First-principles data

According to GW (G0W0@LDA), tetragonal TiBaO$_3$ (space group P4mm, no. 99) (-4.5% axial strain in the [001] direction) has a computed E$_g$ (direct) of 3.614 eV. As measured, unstrained TiBaO3 (tetragonal, P4mm) has a smallest direct gap of 3.13 eV (single crystal, 298 K, from k^2 extrapolation, optical absorption edge).
At the TPSS level, anatase TiO2 (space group I41/amd) (-1.2% uniaxial strain along [001]) shows a computed E$_g$ (direct) of 2.517 eV. As measured, unstrained TiO2 (anatase, I41/amd) has a smallest direct gap of 3.98 eV (experiment quoted from earlier work).
According to HSE06, orthorhombic LiCs$_2$SbBr$_6$ (space group Amm2, no. 38) (applied [001]–[100] shear of +0.75%) has a computed E$_g$ (direct) of 0.934 eV.
At the r²SCAN level, tetragonal ZnMg$_3$O$_4$ (space group P4/mmm, no. 123) (-3% axial strain in the [001] direction) shows a computed E$_g$ (direct) of 4.805 eV.
According to GGA-PBEsol, monoclinic Al$_5$In$_3$N$_8$ (space group Pm, no. 6) has a computed E$_g$ (direct) of 1.594 eV.
According to HSE06, monoclinic Ga$_4$PAsSb$_2$ (space group Cm, no. 8) (under biaxial strain of +1.6% in the (001) plane, other dimensions fixed) has a computed E$_g$ (direct) of 0.862 eV.
According to GLLB-SC, CdBe3SSe3 (space group R3m) has a computed E$_g$ (direct) of 4.245 eV.
At the GW (G0W0@PBE) level, TaVO5 (space group Pm) (at 4.5 GPa) shows a computed E$_g$ (direct) of 2.799 eV.
According to HSE06, cubic CeOTe (space group F$\bar{4}$3m, no. 216) has a computed E$_g$ (direct) of 1.614 eV.
According to r²SCAN, rhombohedral NbTaAg$_2$O$_6$ (space group R3, no. 146) has a computed E$_g$ (direct) of 2.392 eV.
At the HSE06 level, chalcopyrite InAgS$_2$ (space group I$\bar{4}$2d, no. 122) shows a computed E$_g$ (direct) of 1.367 eV. When InAgS2 (I-42d) is measured, the band gap is 1.9 eV (chalcopyrite).
At the r²SCAN level, periclase (MgO) shows a computed E$_g$ (direct) of 5.678 eV. In experiments on MgO (Fm-3m), the band gap is 7.8 eV (rock-salt, approximate).